{"compound": "La2Co3", "space_group": "Cmce, no. 64", "system": "+1% (001) biaxial strain", "experiment": "unstrained La2Co3 (Cmce): volume = 19.59 Å³/atom (diffraction)", "method": "DFT (PBEsol)", "volume [Å³/atom]": 18.2}
{"compound": "Fe3CoNi8", "space_group": "Pmmm, no. 47", "method": "DFT (PBE)", "net magnetic moment [μB/atom]": 1.24}
{"compound": "rutile MgF2", "space_group": "P42/mnm", "experiment": "electronic permittivity = 1.91 (rutile), refractive index = 1.389 (polycrystal, at 587.6 nm, hot-pressed), size of the birefringence = 0.012 (single crystal, green light, optically positive)", "method": "DFT (PBEsol)", "mean electronic relative permittivity": 1.993, "long-wavelength refractive index (mean over directions)": 1.412, "birefringence (extraordinary less ordinary index)": 0.012}
{"compound": "Au2CuSn3", "space_group": "P-3m1, no. 164", "system": "under uniaxial strain of +2% in the [1-100] direction, other dimensions fixed", "method": "r2SCAN meta-GGA", "density of states within about 0.4 eV of the Fermi level [states/eV per atom]": 0.331}
{"compound": "beta′-AuZn", "experiment": "volume = 15.48 Å³/atom (diffraction)", "method": "DFT (PBEsol)", "volume [Å³/atom]": 15.3}
{"compound": "NbSSe", "space_group": "P-6m2, no. 187", "system": "[1-100] axis strained uniaxially by +0.5%", "method": "PBE+D3(BJ)", "energy relative to the unstrained cell [meV/atom]": 0.148, "uniaxial stress, positive in tension [GPa]": 0.713}
{"compound": "InP", "space_group": "P63/mmc", "experiment": "InP (cubic, F-43m): density = 4.81 g/cm³ (300 K)", "method": "DFT (PBE)", "density [g/cm³]": 5.600, "mean distance to the nearest neighbour [Å]": 2.787, "lattice constant a [Å]": 3.881, "lattice constant c [Å]": 6.627, "shortest distance from In to another atom [Å]": 2.787}
{"compound": "Ga2BAs3", "space_group": "P3m1, no. 156", "system": "(0001) plane strained biaxially by +2%, remaining dimensions unchanged", "method": "DFT (PBE)", "remark": "without LO-TO splitting", "highest zone-center phonon frequency [cm-1]": 595}
{"compound": "In2Ga2SSe3", "space_group": "P3m1", "method": "PBE+D3(BJ)", "volume [Å³/atom]": 26.0}
{"compound": "TaTi2Si6", "space_group": "C222", "method": "DFT (PBEsol)", "calculated band gap [eV]": 0.00}
{"compound": "WMo3S8", "space_group": "P-6m2", "system": "+2% biaxial strain in the (0001) plane, other dimensions held", "method": "PBE+D3(BJ)", "mean distance to the nearest neighbour [Å]": 2.416, "shortest distance from Mo to its first shell of neighbours [Å]": 2.415, "longest distance from Mo to its first shell of neighbours [Å]": 2.415}
{"compound": "NbSe2", "system": "two-dimensional crystal, strained +1.2% along both in-plane axes", "method": "GFN1-xTB (tight binding)", "remark": "without LO-TO splitting", "highest zone-center phonon frequency [cm-1]": 254}